First-principles data

| compound | symmetry | system | experiment | theory | cell volume per atom [A^3/atom] |
|---|---|---|---|---|---|
| Zn₂Cd₃SSe₄ | No. 44 | - | - | r2SCANh | 25 |
| AlCu | No. 11 | - | AlCu (C2/m): volume = 14.03 Å³/atom (diffraction) | DFT-LDA | 13 |
| Mg₂Sc₂Co | No. 139 | - | - | HSE | 21 |
| Ba₄CoCuO₆ | No. 12 | - | - | GGA-PBEsol | 17 |
| Cs₂Sr₂AsSb | No. 99 | - | - | r2SCAN+rVV10 | 44 |
| ordered Mg₀.₇₅Cd₀.₂₅Te | No. 215 | pressurized to 4 GPa | - | GGA-PBEsol | 31 |
| RbKSe | No. 216 | - | - | PET-OMat-S (machine-learned potential) | 42 |
| B1 ZnO | - | - | ZnO (P63mc): volume = 11.90 Å³/atom (298 K, diffraction) | vdW-DF3-opt1 | 10 |